First-principles data

With PET-OMat-S (machine-learned potential), we obtain for Mn1 W3 in R$\bar{3}$m, No. 166 a bulk modulus of 259 GPa.
Calculations on Br2 Cl3 Cu5 in Immm, No. 71 with GFN1-xTB (tight binding) yield a bulk modulus of 77 GPa.
Calculations on phenacite-type germanium nitride with PET-OMAD-S (machine-learned potential) yield a bulk modulus of 184 GPa. When it is measured, the bulk modulus is 218 GPa (β).
With PET-OMAD-S (machine-learned potential), we obtain for rock-salt tin monosulfide in Fm$\bar{3}$m, No. 225 a bulk modulus of 62 GPa. Experiment gives SnS (Pnma) a bulk modulus of 38.68 GPa (polycrystal, 97% dense, ultrasonic speeds).
With PET-OMat-S (machine-learned potential), we obtain for Fe1 Si1 V1 in F$\bar{4}$3m, No. 216 a bulk modulus of 176 GPa.
With DFT (PBEsol), we obtain for WC-type tantalum arsenide a bulk modulus of 188 GPa.
Calculations on rhombohedral antimony selenide with PBE+D3(BJ) yield a bulk modulus of 40 GPa. When Sb2Se3 (Pnma) is measured, the bulk modulus is 30 GPa (powder, pressure-volume equation of state).
Calculations on Al8P7As in R3 with GFN1-xTB (tight binding) yield a bulk modulus of 66 GPa.
With GFN1-xTB (tight binding), we obtain for B1 aluminum arsenide a bulk modulus of 91 GPa. Experiment gives AlAs (F-43m) a bulk modulus of 74 GPa (X-ray diffraction in a diamond anvil cell).
With DFT-LDA, we obtain for InAl2As3 in I-4m2 a bulk modulus of 71 GPa.
With DFT-LDA, we obtain for cubic gallium phosphide a bulk modulus of 90 GPa. Measurements on it find a bulk modulus of 91.43 GPa.
Calculations on scandium niobate in Cmmm, No. 65 with DFT (PBE) yield a bulk modulus of 183 GPa.
With PET-MAD-S 1.6 (machine-learned potential), we obtain for delta′-NbN in P63/mmc a bulk modulus of 276 GPa. In experiments on NbN (hexagonal epsilon-NbN, P63/mmc), the bulk modulus is 360 GPa (powder, synchrotron XRD in diamond-anvil cell).
Calculations on face-centered cubic rhodium with DFT-LDA yield a bulk modulus of 318 GPa. As measured, it has a bulk modulus of 269 GPa.
With PET-OMat-S (machine-learned potential), we obtain for Mn3 Se2 in P4mm, No. 99 a bulk modulus of 52 GPa.
Calculations on rock-salt zirconium carbide with DFT (PBEsol) yield a bulk modulus of 237 GPa. Experimentally, ZrC (Fm-3m) has a bulk modulus of 214.2 GPa (NaCl type (B1), 298 K, sample density 6.118 g/cm3).
With PET-OMAD-S (machine-learned potential), we obtain for Al1 As2 In2 Sb1 in Imm2, No. 44 a bulk modulus of 53 GPa.
With EAM (force field), we obtain for FeAu2Ni in P4/mmm (remark: not the ground state) a bulk modulus of 148 GPa.
With PET-MAD-S 1.6 (machine-learned potential), we obtain for Al1 Ga1 In1 P3 in P3m1, No. 156 a bulk modulus of 75 GPa.
With MACE-MPA-0+D3(BJ) (machine-learned potential), we obtain for S3 Sb4 Te3 in C2/m, No. 12 a bulk modulus of 28 GPa.
With PET-OMat-S (machine-learned potential), we obtain for Co1 Mn2 Ni12 Pt1 in I4/mmm, No. 139 a bulk modulus of 186 GPa.
Calculations on Cd1 Mg2 S4 Zn1 in P3m1, No. 156 (at the lattice parameters of Mg$_{2}$CdZnSe$_{4}$) with DFT (PBEsol) yield a bulk modulus of 32 GPa.
With PET-OMAD-S (machine-learned potential), we obtain for GeSi11 in C2 a bulk modulus of 86 GPa.
Calculations on Ge2 O8 Si1 Sn1 in Immm, No. 71 with PET-MAD-S 1.6 (machine-learned potential) yield a bulk modulus of 233 GPa.